Calculations on Ba3Sb2O (Pbam) with DFT-r2SCAN yield a mean atomic volume of 34.2 Å³/atom. Experiment gives it a volume of 33.35 Å³/atom (293 K, diffraction).
With harmonic phonons in HSE06 (as a correction to r2SCAN's), we obtain for Mg2CdZnSe4 (I-42m) an average phonon frequency (HSE06) of 164 cm⁻¹, a harmonic ZPVE at the HSE06 level of 30.4 meV per atom, a lowest phonon frequency at cell-doubling wavevectors (HSE06, negative if imaginary) of 44 cm⁻¹, a maximum phonon frequency (HSE06) of 329 cm⁻¹ and a per-axis RMS thermal displacement of Zn atoms at 0 K from HSE06 of 0.04967 Å.
With strained cells' levels (r2SCAN, without spin-orbit coupling), we obtain for Ag2BeGeO4 (I-4) a hole deformation potential of 2.9 eV.
With DFT-r2SCAN, we obtain for the (321) Sc4Te3 surface (I-43d) a γ_surf of 0.87 J/m².
With Boltzmann equation in r2SCAN, we obtain for ZnIn2SnP4 (I-42m) an off-diagonal share of the lattice thermal conductivity at 300 K from r2SCAN Boltzmann transport of 0.18 %, an anisotropy factor κ_lat(max)/κ_lat(min) at T = 300 K from the BTE with the r2SCAN meta-GGA of 1.02, a lowest principal lattice thermal conductivity at 300 K from the phonon Boltzmann equation with r2SCAN force constants of 38.19 W m-1 K-1, a mean relative spectral width of the phonon modes at 300 K from Boltzmann transport theory at the r²SCAN level of 0.33 %, a κl,avg (300 K, phonon BTE, r2SCAN) of 38.47 W m-1 K-1 and an isotropically averaged lattice contribution to the thermal conductivity for a crystallite size of 20 nm at 300 K (DFT, r2SCAN) of 3.86 W m-1 K-1.
With DFT-r2SCAN, we obtain for SrAg2SiS4 (I-42m) a volumetric mass density of 4.35 g/cm³ and a cohesive energy per atom of 4.02 eV per atom. In the lab, SrAg2SiS4 (I-42m) shows a density of 4.379 g/cm³ (tetragonal, X-ray density).
Calculations on Na5Co3F12 (P-62m) with r2SCAN+U yield a formation energy from the elements of -2.65 eV per atom.
With DFT-r2SCAN, we obtain for CdMn2SnO6 (R3) a shear modulus G of 63 GPa and a Young's modulus E of 166 GPa.
With DFT-r2SCAN, we obtain for the (201) surface of Hf3ZrN2 (Pm) a γ_surf of 2.02 J/m².
With DFT-HSE06, we obtain for Zn2TiO4 (P4322) a formation energy from the elements of -2.25 eV per atom. Measurements on it find a formation enthalpy of -1649.8 kJ/mol, or -2.4427 eV/atom (tetragonal, 298 K).
Calculations on K2NaGaAs2 (Ibam) with r2SCAN+rVV10 yield a volumetric mass density of 3.32 g/cm³, an energy above the lowest-energy combination of other phases of -48 meV per atom and a cohesive energy per atom of 2.67 eV per atom. In the lab, it shows a density of 3.25 g/cm³ (X-ray density).
Calculations on Hg2BeTe3 (Cc) with r2SCAN+rVV10 yield a bulk modulus B of 48 GPa.
With DFT-r2SCAN, we obtain for Ca2Rh3P (R-3m) a formation energy from the elements of -0.79 eV per atom.
With DFT-r2SCAN, we obtain for the (112) Fe7Ga surface (I4/mmm) a γ_surf of 2.32 J/m².
With r2SCAN+rVV10, we obtain for La6CoTl2 (Amm2) a maximum on-site magnetic moment of 1.31 Bohr magnetons, a μ_0M_s of 0.00 T, a Fermi-level spin polarization magnitude of 0.00 % and a magnetic energy difference ΔE = E_other − EFM (lowest-energy other order) of -44 meV per magnetic atom.
Calculations on Ta2CN (P4/mmm) with DFT-r2SCAN yield a mean atomic volume of 10.8 Å³/atom.
Calculations on baddeleyite-type LuOF with DFT-HSE06 yield a phonon thermal conductivity along a at 300 K from the BTE with HSE06 force constants of 5.33 W m-1 K-1, a b-axis lattice thermal conductivity at 300 K (HSE06, phonon BTE) of 7.29 W m-1 K-1, a κL,c (300 K, BTE, HSE06) of 8.60 W m-1 K-1, a thermal-conductivity-weighted median phonon mean free path at 300 K from HSE06 BTE calculations of 29.8 nm, a Tr(κL)/3 of the isotope-pure crystal at 300 K from the phonon Boltzmann equation with HSE06 of 7.15 W m-1 K-1 and a Γ_4ph/Γ_total of heat-carrying modes (300 K, BTE, HSE06) of 6.3 %.
With Meep, on r2SCAN, we obtain for TiGeSi (Cmcm) a wire grid polarizer contrast ratio at 365 nm of 45.3 dB and a wire-grid polarizer transmittance at 365 nm of 61 %.
With DFT-r2SCAN, we obtain for YCuSi (P63/mmc) a total magnetic moment per atom of 0.00 μB/atom.
Calculations on Li2SnTeO6 (Pnn2) with HSEsol yield an ε_inf of 3.38, a lowest Γ-point optical vibrational wavenumber of 76 cm⁻¹ and a frequency of the highest optical mode at the Γ point (LO–TO splitting included) of 824 cm⁻¹.
With DFT-HSE06, we obtain for Sm2(CN2)3 (C2/m) a volumetric mass density of 4.67 g/cm³ and an energy above the lowest-energy combination of other phases of -219 meV per atom.
Calculations on zinc-blende CoO with Boltzmann equation in r2SCAN+U yield a mean phonon Γ/ω (r2SCAN+U, 300 K) of 0.4 %.
Calculations on Ca(N3)2 (Fddd) with DFT-HSE06 yield a theoretical min. direct gap of 4.77 eV.
Calculations on CaMg4Zn (Pmma) (wavelength: 300, thickness: 10) with PBEsol, for the best-conducting or the mean polarisation yield a lowest plasmon energy (best-conducting or mean polarization) of 10.32 eV.
Calculations on L11 NiCu with OFR2 yield a mean atomic volume of 10.7 Å³/atom.
Calculations on LaS3 (Cmcm) with HSE06, intrinsic part, bands filled at 300 K yield a spin Hall conductivity σSH from the HSE06 hybrid functional of 1 ħ/e S/cm and a σSH (HSE06, spin ∥ spin current) of 21 ħ/e S/cm.
Calculations on Y3ONS2 (C2/m) with DFT-r2SCAN yield a total magnetic moment per atom of 0.00 μB/atom.
Calculations on monoclinic Dy2O3 with DFT-r2SCAN yield a volumetric mass density of 9.06 g/cm³ and an energy above the lowest-energy combination of other phases of 27 meV per atom. As measured, Dy2O3 (Ia-3) has a density of 8.1 g/cm³ (X-ray density).
Calculations on SrGa2As2 (P21/c) with r2SCAN+rVV10 yield a total magnetic moment per atom of 0.00 μB/atom.
With DFT-r2SCAN, we obtain for Mg2HfZr2 (I4/mmm) a bulk modulus B of 68 GPa.
With DFT-PBEsol, we obtain for the (102) CaMg4Ir surface (Pmma) a γ_surf of 0.81 J/m².
With r2SCAN+DMFT at 600 K with a fixed double counting, paramagnetic, with an assumed rate for phonons, we obtain for ZrMnSi2 (Immm) a DMFT-calculated specific electrical resistance at 600 K of 148 μΩ cm and a thermopower at 600 K from DMFT of -1.4 μV/K.